Calculated properties

NbVN2 (P-6m2) by PBEsol (remark: doubtful) → ρ(300 K) 31 micro-ohm cm
B33 TiNi by PBEsol → ρ(300 K) 34 micro-ohm cm [lab value: TiNi (phase not stated): resistivity 100 μΩ cm]
cubic RhAl3 (Pm-3m, No. 221) by PBEsol (remark: doubtful) → ρ(300 K) 12 micro-ohm cm
NiSi2 (Fm-3m), at 6 GPa by PBEsol → ρ(300 K) 11 micro-ohm cm [lab value: NiSi2 (Fm-3m) at ambient pressure: resistivity 50 μΩ cm (295 K)]
CuAl2 (P-3m1) by r2SCAN → ρ(300 K) 5 micro-ohm cm [lab value: CuAl2 (θ, body-centred tetragonal, I4/mcm): resistivity 7 μΩ cm (293 K)]
cubic RuCu2Al (F-43m, No. 216) by PBEsol → ρ(300 K) 9 micro-ohm cm
AlB2-type YB2 (P6/mmm, No. 191), at 12 GPa by PBEsol → ρ(300 K) 12 micro-ohm cm [lab value: YB2 (P6/mmm) at ambient pressure: resistivity 39 μΩ cm (298 K)]
rhombohedral TaMoN (R3m, No. 160) by r2SCAN → ρ(300 K) 50 micro-ohm cm
face-centered cubic Pd, -1.2% uniaxial strain along [001] by r2SCAN → ρ(300 K) 10 micro-ohm cm [lab value: unstrained Pd (Fm-3m): resistivity 10.54 μΩ cm (293 K)]
cubic ZrN, +2.25% shear strain between [110] and [001] by PBEsol → ρ(300 K) 11 micro-ohm cm [lab value: unstrained ZrN (fcc, Fm-3m): resistivity 21 μΩ cm]
B1 HfC, +3% shear strain between [001] and [110] by PBEsol → ρ(300 K) 13 micro-ohm cm [lab value: unstrained HfC (rock salt, Fm-3m): resistivity 45 μΩ cm]
cubic LuH2, +1.5% biaxial strain in the (001) plane by r2SCAN → ρ(300 K) 15 micro-ohm cm [lab value: unstrained LuH2 (cubic fluorite, Fm-3m): resistivity 9.3 μΩ cm (295 K, four-probe resistivity)]
δ′-NbN (P6_3/mmc, No. 194), +1% biaxial strain in the (0001) plane by r2SCAN → ρ(300 K) 18 micro-ohm cm [lab value: unstrained NbN (phase not stated): resistivity 58 μΩ cm]
orthorhombic VMoN2 (Imm2, No. 44) by PBEsol → ρ(300 K) 12 micro-ohm cm
CsCl-type PdIn by PBEsol → ρ(300 K) 12 micro-ohm cm
TiAgAl2 (P4/mmm) by PBEsol → ρ(300 K) 30 micro-ohm cm
α-Zr (P63/mmc) by r2SCAN → ρ(300 K) 42 micro-ohm cm [lab value: resistivity 40 μΩ cm (α hcp)]
fluorite-type CoSi2 (Fm-3m), -1% uniaxial strain along [110] by r2SCAN → ρ(300 K) 9 micro-ohm cm [lab value: unstrained CoSi2 (Fm-3m): resistivity 15 μΩ cm (single crystal, 298 K, high residual resistivity from defects)]
CaPd5 (P6/mmm) by PBEsol → ρ(300 K) 17 micro-ohm cm
tetragonal TiMo3 (P4/mmm, No. 123) by r2SCAN → ρ(300 K) 8 micro-ohm cm
delta-TiN by PBEsol → ρ(300 K) 14 micro-ohm cm [lab value: resistivity 25 μΩ cm (rock-salt)]
hexagonal Sc2In (P6_3/mmc, No. 194) by PBEsol → ρ(300 K) 66 micro-ohm cm
rock-salt TaC (Fm-3m, No. 225) by PBEsol → ρ(300 K) 15 micro-ohm cm [lab value: resistivity 30 μΩ cm (fcc, 293 K)]
InTe (Fm-3m), at 2 GPa by PBEsol → ρ(300 K) 14 micro-ohm cm